Crystal	Symmetry	System	measured	Functional	E_vac − E_F [eV]
Ta2MoAu	Fm-3m	(110) surface	-	r²SCAN+rVV10	4.8
AcIn3	Pm-3m	(111) surface	-	r²SCAN+rVV10	3.4
BaGaSi	P-6m2, No. 187	(0001) slab	-	r²SCAN+rVV10	2.2
H4NiPr	Cmcm, No. 63	(010) slab, no spin	-	r²SCAN	3.1
KMo3Se3	P6_3/m, No. 176	(10-10) slab	-	GGA-PBE	3.0
Bi2Hf4NaOs	I4/mcm, No. 140	(110) slab	-	r²SCAN	3.4
β-BMo	-	(150) slab	-	r²SCAN+rVV10	4.7
eta-Hf3N2	-	(01-15) slab	-	r²SCAN	3.3
CaAl4	I4/mmm	(103) surface	-	GGA-PBE	4.1
CoPW	Pnma, No. 62	(210) slab, no spin	-	r²SCAN	4.6
Ni2Sb2Sr	I4/mmm, No. 139	(103) slab, no spin	-	r²SCAN+rVV10	3.9
CaGe3Th	Pmmn, No. 59	(001) slab	-	r²SCAN	1.8
LaThIr2	Pmmn	(001) surface	-	GGA-PBE	2.5
Al4Sr	I4/mmm, No. 139	(112) slab	Al4Sr (body-centred tetragonal, I4/mmm): work function 3.05 eV (film, (001) face, UPS secondary electron cutoff)	r²SCAN+rVV10	3.9
PdRuY2	Fm-3m, No. 225	(331) slab	-	r²SCAN	3.4
Ta	Im-3m, No. 229	(211) slab	work function 4.45 eV ((211) face)	r²SCAN	3.9
CuHf2Sb3	P-4m2, No. 115	(001) slab	-	GGA-PBE	4.5
Ba2CuS	P-3m1, No. 164	(0001) slab	-	GGA-PBE	3.0
fluorite-type In2Pt	-	(331) slab	-	GGA-PBE	4.2
Ga2Th3	P4/mbm, No. 127	(201) slab	-	GGA-PBE	3.6
Ba2HPd	Fd-3m, No. 227	(100) slab	-	r²SCAN	2.2
Th3Yb2	P-3m1, No. 164	(10-12) slab	-	r²SCAN+rVV10	3.4
AuBiRa	P6_3/mmc, No. 194	(10-12) slab	-	r²SCAN+rVV10	3.3
Ta4Hg2C3	P-3m1	(0001) surface	-	r²SCAN	4.6
GaLaSc	I4/mmm, No. 139	(001) slab	-	GGA-PBE	2.5
LuNiSi3	Cmmm, No. 65	(111) slab, no spin	-	r²SCAN	4.1
tetragonal Mo5Si3	I4/mcm, No. 140	(101) slab	-	r²SCAN+rVV10	4.5
Ir3P2	P4/nmm, No. 129	(001) slab	-	r²SCAN	5.0
Zr2AsS2	R-3m	(0001) surface	-	r²SCAN	5.3
AcGe2Pd	Immm, No. 71	(105) slab	-	r²SCAN	3.5
ThSi2-type BaGe2	I41/amd	(101) surface	-	GGA-PBE	2.2
BCLi	P6_3/mmc, No. 194	(0001) slab	-	r²SCAN	1.5